First-principles data

F₂HfI₂ (space group Cmmm), 0.5 GPa / PBE+D3(BJ) (remark: without LO-TO splitting) / maximum zone-center phonon frequency (no LO-TO splitting) 441 cm-1
indium monophosphide / PBE0 / calculated min. direct gap 1.905 eV; vs experiment: band gap = 1.29 eV (zinc-blende)
AgP2VSe6 (space group C2) / PBE+D3(BJ) / lattice parameter a 6.297 Å / cell length b 10.98 Å / length of lattice vector c 6.807 Å / density ρ 5.132 g cm⁻³ / ⟨dNN⟩ 2.311 Å / conventional unit cell angle β 107.2 degrees; vs experiment: a = 6.34, b = 11.02, c = 6.982 Å (on the paper's own axes)
MnO₆Pb₂Ti (space group Fm3̄m) / PBEsol+U (remark: not the ground state) / hole conductivity effective mass (directional harmonic mean) 0.406 m_e / max. atomic spin moment ms 2.920 μ_B
LiO₄Ti₃ (space group Cmmm), 5 GPa / DFT-LDA / density of states within about 0.2 eV of the Fermi energy 0.423 states/eV per atom
ordered CdS₀.₇₅Te₀.₂₅ (space group Amm2), biaxially strained by +2% in the (010) plane / DFT (PBE) / lattice parameter a 4.405 Å / cell length b 8.495 Å / length of lattice vector c 12.44 Å / density ρ 4.805 g cm⁻³ / ⟨dNN⟩ 2.621 Å / shortest S–neighbor distance in the first coordination shell 2.565 Å
CdPbTe₂ (space group P3m1) / DFT-LDA / V/N 37.6 Å3/atom
Hg₂Pb₃Te₅ (space group C2/m), biaxially strained by +1.2% in the (100) plane / DFT (PBEsol) / density of states within about 0.2 eV of the Fermi energy 0.311 states/eV per atom / energy difference ΔE with respect to the unstrained lattice 1.464 meV per atom / mean in-plane normal stress in the tension-positive convention 0.640 GPa
indium(II) sulfide (space group R3m) / r²SCAN+D3(BJ) / V/N 26.4 Å3/atom; vs experiment: InS (Pnnm): volume = 23.29 Å³/atom (diffraction)
rhombohedral tungsten(IV) sulfide, 0.5 GPa / PBE+D3(BJ) / (V − V0)/V0 -0.964 %
cubic zirconium(IV) carbide, uniaxially strained by +4.5% along [001], zero transverse strain / DFT (PBE) / lowest q = 0 optical phonon frequency ν_opt (minus sign if imaginary) 299.9 cm-1
HfO₆Pb₂Ti (space group P4/mmm) / SevenNet-0 (machine-learned potential) / V/N 13.5 Å3/atom